1. YBa2SbO6 [Fm-3m], lattice parameters set to Ba2ScSbO6 values: B3PW91 calculated minimum direct energy gap 6.750 eV
2. ThCs2I6 [P-3m1]: BLYP+SOC calculated energy gap 2.7 eV
3. stishovite (SiO2) [P42/mnm]: PET-OMAD-S (machine-learned potential) bulk modulus B0 281 GPa; vs experiment: bulk modulus 302 GPa (rutile-type (stishovite), ultrasonic interferometry)
4. In5P3Sb2 [R3m]: r2SCAN frequency of the lowest Γ-point optical mode (negative values denote imaginary frequencies) 27.92 cm⁻¹
5. Ga3P2As [P3m1]: PBEsol on HSE06 bands + SOC orientation-averaged mobility of holes at 300 K 451.2 cm2/V·s, basal-plane hole mobility at 300 K 616.0 cm2/V·s, hole mobility μh along [001] at 300 K 121.4 cm2/V·s, mean mobility of holes parallel to the strained plane at 300 K 616.0 cm2/V·s, hole mobility perpendicular to the strained plane at 300 K 121.4 cm2/V·s
6. BaNaSF [P4/nmm], +3.6% strain along [001], no Poisson relaxation: MACE-MPA-0 (machine-learned potential) energy relative to the unstrained structure 6.081 meV atom⁻¹, longitudinal stress in uniaxial tension (+) or compression (−) 2.257 GPa
7. BaCa3Ge8 [R32]: r2SCAN frequency of the lowest Γ-point optical mode (negative values denote imaginary frequencies) -40.86 cm⁻¹
8. Ba2ZnWO6 [Fm-3m]: PBEsol formation enthalpy -2.6 eV atom⁻¹
9. Li2MgHgF6 [R3], +3% uniaxial strain along [0001], other dimensions held: vdW-DF3-opt1 calculated minimum direct energy gap 2.948 eV
10. Ga5P4Sb [R3m], at 3 GPa: SG4 mean atomic volume 21 Å³ per atom
11. BiPbO2I [I4mm]: WC median energy of optical excitations 4.863 eV
12. Bi2Sr3O8 [R-3m]: PBEsol formation enthalpy -1.8 eV atom⁻¹
13. KPS2 [P-3m1]: PET-OMat-S+D3(BJ) (machine-learned potential) (remark: without LO-TO splitting) highest Γ-point phonon frequency 364 cm⁻¹
14. Sc2AsTe [P63/mmc], -3% equibiaxial strain in (0001): optB88-vdW mean atomic volume 22 Å³ per atom
15. Sr2CuO4 [I4/mmm], at 16 GPa: PET-MAD-S 1.6 (machine-learned potential) mean atomic volume 12 Å³ per atom
16. BeHgS2 [I-42d]: PET-MAD-S 1.6+D3(BJ) (machine-learned potential) mean atomic volume 19 Å³ per atom
17. FeMnCa4N4 [Cm]: PBEsol (remark: not the ground state) bulk modulus B0 84 GPa
18. Ru2Ge [Immm]: PBEsol density of states within about 0.4 eV of the Fermi energy 0.970 states/eV per atom, G_VRH 57.04 GPa, VRH-averaged elastic modulus E 158.8 GPa, largest normal-mode wavenumber at the simulation cell's Brillouin-zone center 274.5 cm⁻¹, VRH Poisson's ratio 0.392, polycrystalline longitudinal elastic wave velocity vl 5.461 km s⁻¹
19. Zn2Mg2Ba [C2/m]: PBEsol density of states within about 0.2 eV of the Fermi energy 0.694 states/eV per atom, Drude ħω_p (rms average over x, y and z) 4.343 eV, orientation-averaged ρλ product 14.37 10⁻¹⁶ Ω m²
20. Zn2ZrAg [P4/mmm]: HSE06 density of states within about 0.2 eV of the Fermi energy 0.460 states/eV per atom, mean magnitude of the group velocity on the Fermi surface 6.696 10⁵ m/s
21. CdAu2SiTe4 [I-4]: r2SCAN (remark: doubtful: the gap is so narrow that the bands may be crossed or inverted) calculated minimum direct energy gap 0.082 eV
22. GaInAsSb [P-4m2]: r2SCAN mean atomic volume 29 Å³ per atom
23. Al9MoNb2 [Fmmm]: r2SCAN (remark: doubtful: the cell and its end members may not have kept one structure) ΔE_mix vs. I4/mmm NbAl3 and I4/mmm MoAl3 -4.450 meV atom⁻¹
24. InGaAl2N4 [R3m], -1.2% biaxial strain in the (0001) plane: PET-OMAD-S (machine-learned potential) energy relative to the unstrained structure 4.073 meV atom⁻¹, average in-plane normal stress (+ tensile, − compressive) -4.651 GPa
25. Ca3SeC3 [Cmmm], [010] axis strained uniaxially by +0.5%: MS1 calculated energy gap 0.7 eV
26. InCu2W [P4/mmm]: HSE06 formation enthalpy 0.3 eV atom⁻¹
27. AgKF2 [P63/mmc], -1.5% equibiaxial strain in (11-20): vdW-DF-cx energy relative to the unstrained structure 1.310 meV atom⁻¹, average in-plane normal stress (+ tensile, − compressive) -0.862 GPa
28. cubic SrF2 [Fm-3m], started as Pnma: r2SCAN formation enthalpy -4.3 eV atom⁻¹; vs experiment: formation enthalpy -1216.3 kJ/mol (298 K)
29. MgRhNi2C [P4/mmm], on the lattice of MgCoNi2C: PBEsol+DMFT calculated energy gap 0.0 eV
30. Al2GaIn5O12 [P1], +1% equibiaxial strain in (100): DD-r²SCANH calculated minimum direct energy gap 4.684 eV
31. NbTaPbO6 [Cm]: SevenNet-l3i5 (machine-learned potential) transverse elastic wave velocity in the polycrystal 2.425 km s⁻¹, θD^el 324.1 K
32. TiRu3 [Pm-3m]: HSE06 density of states within about 0.2 eV of the Fermi energy 0.860 states/eV per atom, mean magnitude of the group velocity on the Fermi surface 5.873 10⁵ m/s